Calculated properties

Pt4NiHg (P4/mmm) / optB88-vdW (remark: doubtful) / net moment: 0.23 μB per atom
Fe2Co2PtNi (P4/mmm) / PBEsol / net moment: 1.67 μB per atom
MoTlOCl4 (C2), +1.5% biaxial strain in the (100) plane, other dimensions held / vdW-DF-C09 / net moment: 0.14 μB per atom
Na2MoBr6 (R-3), -1.5% uniaxial strain along [11-20] / HSE06 / net moment: 0.22 μB per atom
Ti3Mn2Fe (P4/mmm) / r2SCAN (remark: doubtful) / net moment: 0.37 μB per atom
Mn2FeSi (F-43m), on the lattice of Mn2FeGe / HSE06 / net moment: 2.80 μB per atom
FeAu2Cu (P4/mmm) / HSE06 / net moment: 0.83 μB per atom
TiCo2Pt (P4/mmm) / LDA (VWN) / net moment: 0.42 μB per atom
VAuGa (P-62m), on the lattice of VIrGa / HSE06 / net moment: 0.85 μB per atom
KLa2FeO6 (R-3) / r2SCANh / net moment: 0.30 μB per atom
Fe3Se (Cmcm) / PBEsol+SOC / net moment: 1.98 μB per atom
TaNiCo4 (F-43m) / optB88-vdW / net moment: 0.63 μB per atom
V2SnWS8 (Pmm2) / HSE06+D3(BJ) / net moment: 0.15 μB per atom
TiCrSi3C5 (P3m1) / LDA / net moment: 0.20 μB per atom
L12 NiPt3 (Pm-3m) / LDA (remark: doubtful) / net moment: 0.21 μB per atom
CoPdCu2N (P4/mmm) / r2SCAN / net moment: 0.36 μB per atom
NiAs-type CrS (P6_3/mmc), on the lattice of NbS / r2SCAN+SOC / net moment: 1.86 μB per atom
La2MnO2 (I4/mmm) / PBEsol (remark: not the ground state) / net moment: 0.81 μB per atom
Ca2CoNi2 (C2/m) / r2SCAN (remark: not the ground state) / net moment: 0.00 μB per atom
Fe3Ga2Al (P4/mmm) / PBEsol / net moment: 0.34 μB per atom
WV2S2Se4 (Cm) / PBEsol+SOC / net moment: 0.12 μB per atom
L10 PtMn, +2.25% biaxial strain in the (110) plane, other dimensions held / LDA (VWN) / net moment: 0.00 μB per atom
rhombohedral NiF3 (R-3c) / PBEsol / net moment: 0.25 μB per atom
CuSeO3 (P2_1/m) / PBEsol / net moment: 0.09 μB per atom [expt.: CuSeO3 (Pnma): saturation moment per atom = 0.16 μB (powder, SQUID magnetometry in 1 T)]
CrFeB2 (Amm2) / SCAN / net moment: 0.70 μB per atom
VCu2Al (Fm-3m) / LDA / net moment: 0.33 μB per atom
CaMnF6 (R-3m), on the lattice of SrMnF6 / r2SCAN / net moment: 0.38 μB per atom
TbOF (P4/nmm), on the lattice of ErOF / r2SCAN / net moment: 2.00 μB per atom
FeIr3 (P4/mmm), +2.25% biaxial strain in the (001) plane, other dimensions held / vdW-DF-C09 / net moment: 0.00 μB per atom
cubic SrFeO3 / r2SCAN+SOC / net moment: 0.77 μB per atom [expt.: saturation moment per atom = 0.7 μB (in a saturating field, 4 K, pulsed-field magnetization along [111])]
CoIr7 (Fm-3m) / LDA / net moment: 0.00 μB per atom
Ni2PtMn (P4/mmm) / SOGGA / net moment: 1.14 μB per atom